First-principles data

compound & space group & case & method & calculated minimum direct energy gap [eV] & expt. \\
\hline
ordered Mg$_{0.5}$Zn$_{0.5}$O & P3m1, no. 156 & ε$_{biax}$ = +3% in the (0001) plane, all other strains zero & HSE06@PBE & 2.936 & Mg0.5Zn0.5O (alloy, P63mc): band gap = 4.5 eV (film) \\